First-principles data

Q: What does SCAN+rVV10 give for a 2D sheet of platinum disulphide (Pbca) (3 layers)?
A: The theoretical band gap is 1.74 eV.
Measurements on PtS2 (1T layered, P-3m1) find a band gap of 1.03 eV (few layers, film, 3.8 nm, 77 K, STS).

Task: estimate the DFT-PBEsol result for Ga substituting for Mg in MgGeAs2 (I-42d) (1 in 8).
Answer: substitution energy 0.96 eV

Q: What does mTASK give for a (10-11)-oriented slab of rubidium hexachlorohafnate (about 12 Å thick ({111} on the underlying cubic axes), with Tl for the outermost Rb)?
A: The ionization potential is 8.03 eV.

Q: What does DFT-r2SCAN give for a tantalum dopant on a niobium site (Ta(Nb)) (site 2 of 2) in α-niobium hemicarbide (Pnma) (1 in 16)?
A: The density of states within about 0.4 eV of the Fermi level is 0.363 states/eV per atom.